First-principles data

We ran GFN1-xTB (tight binding) on monoclinic Ti<sub>2</sub>TaNbSe<sub>8</sub> (Cm) and found that its V/N is 21.6 Å³ per atom.
We ran PBEsol on triclinic Sr<sub>2</sub>BiSbV<sub>2</sub>O<sub>10</sub> (P1) and found that its V/N is 15.5 Å³ per atom.
We ran BEEF-vdW on Au3In5Sb (Imm2) and found that its V/N is 26.5 Å³ per atom.
We ran HSE06+D3 on rhombohedral H<sub>3</sub>OBr (R3m) and found that its V/N is 13.7 Å³ per atom.
We ran r²SCAN+D3(BJ) on orthorhombic LiIn<sub>2</sub>BiSeS (Imm2) and found that its V/N is 28.0 Å³ per atom.
We ran PBEsol on tetragonal Cu<sub>4</sub>As (I4/m) and found that its V/N is 12.3 Å³ per atom.
We ran PBEsol on monoclinic InGa<sub>4</sub>PN<sub>3</sub>Sb (Cm) and found that its V/N is 16.4 Å³ per atom.
When SnSi2Ge3 (Cmc21) is calculated with PBEsol, the V/N is 23.4 Å³ per atom.
We ran r²SCAN+D3(BJ)-ATM on tetragonal HfZr<sub>2</sub>NbN<sub>4</sub> (P4/mmm) and found that its V/N is 11.6 Å³ per atom.
We ran r²SCAN+rVV10 on tetragonal TlCuS (P4/nmm) and found that its V/N is 20.5 Å³ per atom.
When V6CrGa (Pm-3) is calculated with r2SCAN, the V/N is 13.1 Å³ per atom.
We ran PBEsol on monoclinic TiAl<sub>2</sub> (P2/m) and found that its V/N is 15.6 Å³ per atom. Experiment gives TiAl2 (Cmmm) a volume of 16.09 Å³/atom (diffraction).
We ran PET-OMAD-S (machine-learned potential) on rhombohedral BaCuZn<sub>2</sub> (R-3m) and found that its V/N is 22.6 Å³ per atom.
We ran PBEsol on tetragonal Sr<sub>4</sub>Pd<sub>4</sub>Au<sub>4</sub>As<sub>4</sub>Bi<sub>3</sub>Sb (I4mm) and found that its V/N is 23.2 Å³ per atom.
We ran TM on Rb2Au6SnSi (R3m) and found that its V/N is 24.7 Å³ per atom.
We ran PET-MAD-S 1.6+D3(BJ) (machine-learned potential) on Sc3Ag3Te4Se2 (C2/m) and found that its V/N is 24.4 Å³ per atom.
When orthorhombic Ca<sub>3</sub>SiS (Imma) is calculated with MACE-MPA-0+D3(BJ) (machine-learned potential), the V/N is 27.1 Å³ per atom.
When trigonal Pt<sub>2</sub>ZnGe<sub>2</sub> (P-3m1) is calculated with r2SCAN, the V/N is 16.8 Å³ per atom.
When Cu3VS2Se2 (Cmm2) is calculated with PBEsol, the V/N is 19.9 Å³ per atom.
We ran PBEsol on orthorhombic Si<sub>2</sub>GeO<sub>6</sub> (Ima2) and found that its V/N is 13.8 Å³ per atom.
We ran HSE06 on monoclinic Mg<sub>3</sub>S<sub>2</sub>Se (Cm) and found that its V/N is 23.8 Å³ per atom.
When Bi2Te3-type In2Te3 (R-3m) is calculated with r²SCAN+D3(BJ), the V/N is 30.9 Å³ per atom. Measurements on In2Te3 (F-43m) find a volume of 35.18 Å³/atom (diffraction).
We ran r2SCAN on hexagonal Yb<sub>3</sub>AuIn<sub>3</sub>Ge<sub>2</sub> (P-62m) and found that its V/N is 22.8 Å³ per atom. Experiment gives it a volume of 22.77 Å³/atom (293 K, diffraction).
When monoclinic Zr<sub>4</sub>PtCu (P2/m) is calculated with r2SCAN, the V/N is 19.7 Å³ per atom.